Computed values

Ti₃Te (Cmcm, orthorhombic)
functional: OFR2
ΔH_f: -0.34 eV per atom

Ti₂Os (P3̄m1, trigonal)
functional: r²SCAN
net spin moment: 0.42 Bohr magnetons per atom

SrCuO₂ (Cmcm, orthorhombic), under 2.5 GPa
functional: PBEsol
mean atomic volume: 13.6 Å³ per atom

Ga₆NP₅ (Pmm2, orthorhombic)
functional: evGW0@PBEsol
computed energy gap: 0.92 eV

CdZn2TeSe2 (Cm)
functional: PBEsol
maximum zone-centre vibrational frequency of the computational cell: 214.9 cm⁻¹

Ti₂Bi (I4/mmm, tetragonal), under biaxial strain of +2% in the (100) plane
functional: PET-OMat-S (machine-learned potential)
mean atomic volume: 20.9 Å³ per atom

AgSc₃As₂Se₂ (P4̄m2, tetragonal), in the unit cell of AgAl₃As₂Se₂
functional: rMS-RPBEl
computed minimum direct energy gap: 0.974 eV

Si₅Ge (P2₁, monoclinic)
functional: HSE06
remark: doubtful: it includes the strain energy of another functional's geometry
mixing enthalpy (reference states: Ge and Si, both in space group P43212): 17.01 meV atom⁻¹

NiAlAs (F4̄3m, cubic)
functional: LDA
remark: without LO-TO splitting
highest-frequency Γ mode without LO–TO splitting: 277 cm⁻¹

Ti2Sn (I4/mmm), on the lattice of Hf2Sn
functional: HSE06
remark: without LO-TO splitting
highest-frequency Γ mode without LO–TO splitting: 208 cm⁻¹

monoclinic hafnium oxide, ε_[001] = +3%, uniaxial
functional: G0W0+BSE
n(589 nm) with excitonic effects: 2.169
experiment: HfO2 (monoclinic, P21/c): refractive index = 2.03 (film, at 550 nm, spectroscopic ellipsometry)

Hf2OSe (R3m)
functional: PBEsol
ΔH_f: -1.61 eV per atom

skutterudite cobalt triantimonide, under 1 GPa
functional: PET-MAD-S 1.6 (machine-learned potential)
mean atomic volume: 23.0 Å³ per atom
experiment: CoSb3 (Im-3) at ambient pressure: volume = 23.05 Å³/atom (diffraction)

ordered Ga₀.₂₅Al₀.₇₅As₀.₂₅Sb₀.₇₅ (R3m, rhombohedral)
functional: AM05
remark: doubtful: the gap is so narrow that the bands may be inverted
hole eff. mass (directional harmonic avg.): 0.108 m₀

ordered Cd₀.₂₅Zn₀.₂₅Hg₀.₅S₀.₂₅Te₀.₇₅ (Amm2, orthorhombic), under biaxial strain of -0.8% in the (001) plane
functional: PBEsol
E(ε) − E(0): 0.574 meV atom⁻¹
average in-plane stress (tensile positive): -0.383 GPa

La₂FeAlO₆ (I4/m, tetragonal), +3% biaxial strain in (001), no Poisson relaxation
functional: r²SCAN+rVV10
remark: not the ground state
net spin moment: 0.50 Bohr magnetons per atom

K₂OsO₂Br₄ (I4/mmm, tetragonal)
functional: LDA
ΔH_f: -1.36 eV per atom

Ca₄Ag (I4/m, tetragonal)
functional: LDA
min. optical phonon freq. at Γ (imag. as negative): 82.38 cm⁻¹

LaPtGe₂Sn (I4mm, tetragonal)
functional: rev-vdW-DF2
mean atomic volume: 23.0 Å³ per atom

Mo₃SnS₇Te (P3m1, trigonal)
functional: r²SCAN+rVV10
DOS within ~0.4 eV of E_F: 0.080 states/eV per atom

PdRh₂Ga₃ (P4/mmm, tetragonal)
functional: r²SCAN
product of resistivity and electron mean free path along the c direction: 11.17 10⁻¹⁶ Ω m²

ZrPtGa (P6₃/mmc, hexagonal), ε_[112̄0] = +1.5%, uniaxial
functional: LDA
DOS within ~0.2 eV of E_F: 0.495 states/eV per atom
uniaxial stress (+ tensile, − compressive): 3.131 GPa

ordered Sn₀.₁₂₅Si₀.₈₇₅ (P3m1, trigonal), ε_[11̄00] = -2.4%, uniaxial
functional: vdW-DF3-opt1
DOS within ~0.2 eV of E_F: 0.086 states/eV per atom

NbSiAs (P4/nmm)
functional: BLYP
mean atomic volume: 17.4 Å³ per atom
experiment: volume = 16.04 Å³/atom (diffraction)